DFT results

Li2Hg3S4 (Cm, No. 8) | HSE | calculated band gap: 1.84 eV
Mn3SnBi2 (P63/mmc, No. 194) | r²SCAN | magnetic moment: 1.85 μB per atom
Na2PbTiO4 (Cm) | r²SCAN | magnetic moment: 0.00 μB per atom
Li2MnCl6 (P42/mnm) | GGA-PBE | largest atomic moment: 2.73 μB | magnetisation: 0.18 T | lead of parallel spins over the best other order: 1 meV per magnetic atom
LaPtP (P63/mmc, No. 194), non-spin-polarized | r²SCAN | volume: 21.2 Å³ per atom
Ca2MgPd2 (Immm, No. 71) | r²SCAN | formation energy: -0.66 eV per atom
NaLa2TaO6 (R3, No. 146) | r2SCANh | formation energy: -3.34 eV per atom
Sr3WN3 (P63/m, No. 176) | GGA-PBEsol | formation energy: -0.87 eV per atom
Be2PN3 (Imm2, No. 44) | the RPA on formation and cohesion (on PBEsol's orbitals) | formation energy by the RPA: -1.06 eV per atom | cohesive energy by the RPA: 5.09 eV per atom
tetragonal silver(I) iodide (P4/nmm, No. 129) | r2SCAN+rVV10 | density: 6.27 g/cm³ | cohesive energy: 2.58 eV/atom; vs experiment: AgI (iodyrite, P63mc): density = 5.68 g/cm³; AgI (phase not stated): cohesive energy = 453.23 kJ/mol (298 K)
YCo4B (P6/mmm, No. 191) | r²SCAN | volume: 12.3 Å³ per atom; vs experiment: volume = 12.54 Å³/atom (diffraction)
NbVF6 (P-1) | r²SCAN | formation energy: -3.20 eV per atom
Co2OF3 (Imma, No. 74) | r2SCAN+U | largest atomic moment: 2.81 μB | magnetisation: 0.18 T | lead of parallel spins over the best other order: -107 meV per magnetic atom
EuMg (Cmcm) | GGA-PBE | volume: 32.3 Å³ per atom
SrCaI3 (Cmc21, No. 36) | r2SCAN+rVV10 | magnetic moment: 0.00 μB per atom
Li3Ni2MnO6 (C2/m, No. 12) | r²SCAN | volume: 8.5 Å³ per atom